PdNiSn (#11) was studied in GGA-PBEsol, where its mean atomic volume equals 15.3 Å³/atom.
WCuAl (P3112) was studied in r2SCAN+SOC, where its mean atomic volume equals 14.2 Å³/atom.
Within r²SCAN, ordered In0.75Al0.25Sb (#38) is found to have a mean atomic volume of 33.7 Å³/atom.
Ti3Co2Ni (#15) was studied in GGA-PBEsol, where its mean atomic volume equals 13.0 Å³/atom.
Within GGA-PBEsol, Co4Al2Si3Ge (Cm) is found to have a mean atomic volume of 12.3 Å³/atom.
ordered CdSi0.75Ge0.25PAs (#1) was studied in HSE06, where its mean atomic volume equals 22.9 Å³/atom.
In the lab, PtS2 (P-3m1) shows a volume of 18.26 Å³/atom (diffraction). Within rev-vdW-DF2, PtS2 (R-3m) is found to have a mean atomic volume of 19.0 Å³/atom.
MgZrCo2 (#225) was studied in r²SCAN, where its mean atomic volume equals 14.4 Å³/atom.